Computed values

rhombohedral RbLi₂AsBr₆ (R3̄, No. 148) by PBEsol -> static relative permittivity 10.0
orthorhombic ScTi₂N (Cmmm, No. 65) by r²SCAN+SOC -> calculated energy band gap 0.00 eV
orthorhombic ordered Al₀.₆In₀.₄As (Imm2, No. 44) by PET-MAD-S 1.6 (machine-learned potential) -> isotropic shear modulus μ (Hill approximation) 33.33 GPa, VRH-averaged elastic modulus E 84.93 GPa, Poisson's ratio from the Hill-averaged bulk and shear moduli 0.274, HV (empirical estimate) 5.033 GPa, longitudinal sound velocity vl (polycrystalline) 4.847 km/s, transverse sound velocity vt of the polycrystalline aggregate 2.703 km/s
B20 cobalt monosilicide, [110] axis strained uniaxially by -2.4% by PBEsol (remark: without LO-TO splitting) -> highest optical phonon frequency at Γ 453 cm^-1; vs observed: unstrained CoSi (P213): highest zone-centre phonon 420 cm⁻¹ (single crystal, infrared reflectivity)
rhombohedral NiRhF₆ (R3̄, No. 148) by WC -> net magnetic moment μ 0.34 Bohr magnetons per atom
Mn2As (P4/nmm), +2% uniaxial strain along [100] by r2SCAN (remark: without LO-TO splitting) -> highest optical phonon frequency at Γ 263 cm^-1
Sc3LuO6 (P3m1) by LDA -> directional harmonic mean hole mass ⟨1/mh*⟩⁻¹ 0.856 m_0
orthorhombic CdPbPAs (I2₁2₁2₁, No. 24) by PET-OMAD-S (machine-learned potential) -> atomic volume 27.9 Å³/atom
LaTeCl (P63mc) by rev-vdW-DF2 -> theoretical density 5.031 g/cm^3, mean nearest-neighbor separation 3.012 Å, a-axis lattice constant 4.770 Å, cell length c 10.12 Å, mean La-site bond distance (CN = 6) 3.072 Å
monoclinic WO₃ (tungsten(VI) oxide) (P2₁/c, No. 14) by PET-MAD-S 1.6 (machine-learned potential) -> atomic volume 13.3 Å³/atom; vs observed: WO3 (P4/nmm): volume 13.83 Å³/atom (diffraction)
Hg4SSeTe2 (I-42m), -1.2% uniaxial strain along [110] by PET-OMat-S+D3(BJ) (machine-learned potential) -> lowest zone-center optical phonon frequency (negative if imaginary) 10.20 cm^-1
Mo3Rh2Pt (P-6m2), on the lattice of Mo3Rh2Ni by r2SCAN -> lowest zone-center optical phonon frequency (negative if imaginary) 74.29 cm^-1
NbNi2Zn (P4/mmm) by OFR2 -> density of states N(E) averaged over approximately EF ± 0.2 eV 0.572 states/eV per atom, Fermi velocity averaged over the Fermi surface 4.145 10⁵ m/s
Na3Sc2AlSb3H3 (R3) by HSE06 -> calculated energy band gap 1.14 eV
hexagonal Sn₂PbSi (P6̄m2, No. 187) by PBEsol -> elastic modulus C33 83.92 GPa, elastic modulus C44 16.45 GPa, Poisson's ratio from the Hill-averaged bulk and shear moduli 0.321, longitudinal sound velocity vl (polycrystalline) 3.324 km/s, transverse sound velocity vt of the polycrystalline aggregate 1.705 km/s, elastic Debye temperature θD 179.1 K
Zr2Nb2CN3 (P4mm) by r2SCAN -> theoretical density 7.579 g/cm^3, mean nearest-neighbor separation 2.209 Å, a-axis lattice constant 3.191 Å, cell length c 9.089 Å, mean Zr-site bond distance (CN = 6) 2.267 Å
orthorhombic Hf₃Pd₃Cu₂AuIn₃ (Imm2, No. 44) by PET-OMAD-S (machine-learned potential) -> B0 139 GPa
orthorhombic CdZr₃N (Pmmm, No. 47) by LDA -> density of states N(E) averaged over approximately EF ± 0.2 eV 0.666 states/eV per atom
cubic ordered Sn₀.₃₇₅Ge₀.₆₂₅ (P4̄3m, No. 215) by MS1 -> density of states N(E) averaged over approximately EF ± 0.2 eV 0.066 states/eV per atom
monoclinic Tl₂ZrCl₄I₂ (C2/m, No. 12) by WC (remark: doubtful: it includes the strain energy of another functional's geometry) -> ΔHf -1.33 eV per atom
YNbO4 (P2/c) by HSE06 (remark: without LO-TO splitting) -> highest optical phonon frequency at Γ 825 cm^-1; vs observed: YNbO4 (M fergusonite (monoclinic), C2/c): highest zone-centre phonon 832 cm⁻¹ (Raman-active modes only, Raman spectroscopy)
orthorhombic V₂Al (Cmcm, No. 63), P = 3 GPa by HSE06 -> atomic volume 13.5 Å³/atom
MnSiO3 (R-3), +0.8% biaxial strain in the (0001) plane by HISS -> calculated energy band gap 6.52 eV
pyrite-type tin dioxide (Pa3̄, No. 205) by PBEsol -> atomic volume 11.2 Å³/atom; vs observed: SnO2 (P42/mnm): volume 11.92 Å³/atom (diffraction)